1. NaScS2 (R-3m, no. 166): LDA theoretical E_g 1.49 eV
2. PbS (R3m, no. 160): PBEsol (remark: doubtful: the cell is unstable against strain in DFT) elastic constant C11 56.95 GPa, elastic constant C12 59.26 GPa, elastic constant C13 4.71 GPa, elastic constant C33 50.86 GPa, elastic constant C44 11.19 GPa
3. Zn2HgSe2Te (Cm, no. 8): PET-OMat-S (machine-learned potential) Voigt–Reuss–Hill shear modulus 20.62 GPa, polycrystalline Young's modulus (Hill) 53.81 GPa, polycrystalline Poisson's ratio ν (Hill average) 0.305, polycrystalline P-wave velocity 3.454 km/s, transverse elastic wave velocity in the polycrystal 1.830 km/s, Debye temperature from elastic wave velocities 201.2 K
4. CdScPS (R3m, no. 160): LDA atomic volume 24.1 Å^3/atom
5. Y5Rh2O12 (C2/m, no. 12), at 8 GPa: r2SCAN density of electronic states g(E) within roughly 0.4 eV on either side of the Fermi level 0.215 states/eV per atom, spin polarization near E_F -84.43 %, maximum spin magnetic moment on a single atom 0.761 μ_B
6. SrSnO3 (Imma): RS-DDH onset energy of strong light absorption (abs. coeff. 10/μm) 5.003 eV, power reflection coefficient at 589 nm 9.379 %, real refractive index (589 nm) 1.883, extinction coefficient at 589 nm 0.000, real refractive index (193 nm) 2.063, extinction coefficient at 193 nm 0.272
7. Y4Ag2ZnGa (R-3m, no. 166): r2SCAN calculated density 6.264 g cm⁻³, average distance from each atom to its closest neighbor 3.091 Å, unit-cell parameter a 5.093 Å, c-axis lattice parameter 25.01 Å, Ag-site bond length averaged over the 14 nearest neighbours 3.329 Å
8. HgInAs (C2/m), +2.4% uniaxial strain along [001]: MGGAC density of electronic states g(E) within roughly 0.2 eV on either side of the Fermi level 0.325 states/eV per atom
9. PtBi (P6_3/mmc, no. 194), on the lattice of PtSb: r²SCAN+SOC density of electronic states g(E) within roughly 0.2 eV on either side of the Fermi level 0.438 states/eV per atom
10. La3FeO6 (Cmc2_1, no. 36): WC maximum spin magnetic moment on a single atom 3.698 μ_B
11. NdRh2Cd (Pmma, no. 51): PBEsol ΔH_f -0.40 eV per atom
12. Al2PAs (Pmn21), -1.2% uniaxial strain along [010]: evGW0@r²SCAN theoretical minimum direct band gap 2.472 eV
13. Pt4Ni5 (I4/mmm), -0.8% biaxial strain in the (001) plane: MEAM (force field) atomic volume 12.7 Å^3/atom
14. Zr2PtSiGe (I4/m, no. 87): HSE06 theoretical E_g 0.00 eV
15. MgSiO3 post-perovskite (Cmcm, no. 63), -3% biaxial strain in the (001) plane, other dimensions held: SCAN+rVV10 median optical transition energy 15.19 eV
16. ordered Rb0.5Cs2.5As (P3m1, no. 156): MACE-MPA-0 (machine-learned potential) Voigt–Reuss–Hill shear modulus 2.63 GPa, polycrystalline Young's modulus (Hill) 7.23 GPa, elastic constant C11 13.45 GPa, elastic constant C12 11.31 GPa, elastic constant C13 3.92 GPa, elastic constant C33 20.52 GPa
17. Pb3Sn2MgS6 (C2/m, no. 12): r2SCAN atomic volume 24.8 Å^3/atom
18. MgCdZn4O6 (P3), +3% biaxial strain in the (0001) plane: r2SCAN theoretical minimum direct band gap 1.395 eV
19. La2Y3LuO9 (P3m1, no. 156): mBJ (remark: doubtful) m_h* (harmonic average over directions) 2.181 mₑ
20. ordered Hf0.25Zr0.75P (P-3m1, no. 164), P-3m1 order with 20% unlike pairs: r2SCAN atomic volume 18.5 Å^3/atom
21. MgNbFeAl (F-43m, no. 216), on the lattice of MgNbRuAl: r2SCAN incompressibility 84 GPa
22. TaCuSi (P6_3/mmc, no. 194): HSE06 theoretical E_g 0.00 eV
23. IrSn (Pm-3m): r2SCAN atomic volume 17.4 Å^3/atom; vs expt.: IrSn (P63/mmc): volume = 19.05 Å³/atom (diffraction)
24. Ba3SrAu2O (C2/m, no. 12): PBEsol atomic volume 30.6 Å^3/atom